DFT results

1. cubic CdV2Se4 (cadmium vanadium selenide) (Fd-3m): DFT (PBEsol) net spin moment 0.57 μB per atom
2. hexagonal NbCrSe2 (niobium chromium selenide) (P-6m2): DFT (r2SCAN) (remark: not the ground state) net spin moment 1.09 μB per atom
3. monoclinic Ba5Co2BiO10 (barium cobalt bismuth oxide) (Cm): DFT (r2SCAN) net spin moment 0.39 μB per atom
4. CuCrTiS4 (Imma), +0.5% biaxial strain in the (100) plane: DFT (PBEsol) net spin moment 0.41 μB per atom
5. rutile MnF2, under biaxial strain of +1.2% in the (001) plane: PW91 (remark: not the ground state) net spin moment 1.67 μB per atom
6. cubic perovskite BaRuO3 (Pm-3m), under an applied pressure of 4 GPa: optB86b-vdW (remark: doubtful) net spin moment 0.23 μB per atom; vs lab value: BaRuO3 (3C cubic perovskite, Pm-3m) at ambient pressure: saturation moment per atom 0.16 μB
7. orthorhombic CoNi3B2 (cobalt nickel boride) (Fmm2), +2% strain applied along the [001] axis: DFT (r2SCAN) net spin moment 0.26 μB per atom
8. CoNiCuAl (P4mm): DFT (PBE) net spin moment 0.42 μB per atom
9. monoclinic W3CrP8 (tungsten chromium phosphide) (Cm): DFT (PBE) net spin moment 0.00 μB per atom
10. Mn2P2S3Te3, sheet, under an in-plane biaxial strain of +2%: DFT (PBEsol) net spin moment 0.86 μB per atom
11. rhombohedral NbReS4 (niobium rhenium sulfide) (R3m), under an applied pressure of 1.5 GPa: PBE+D3(BJ) net spin moment 0.04 μB per atom
12. monoclinic FePS3 (C2/m), under biaxial strain of -1.2% in the (001) plane: DFT (LDA) (remark: not the ground state) net spin moment 0.00 μB per atom